Simulation summary

| Crystal | Space group | Method | Result | experiment |
|---|---|---|---|---|
| BaFe2S3 | Cmcm, #63 | PBEsol | a 8.589 Å; cell parameter along the b axis 10.37 Å; unit-cell edge length c 5.120 Å; calculated density 5.029 g cm⁻³; avg. NN distance r_NN 2.318 Å; minimum interatomic distance 2.141 Å | a = 8.784, b = 11.219, c = 5.286 Å (diffraction, on the paper's own axes) |
| AlTaN2O | Cc, #9 | PBE | a 9.955 Å; cell parameter along the b axis 6.104 Å; unit-cell edge length c 5.454 Å | - |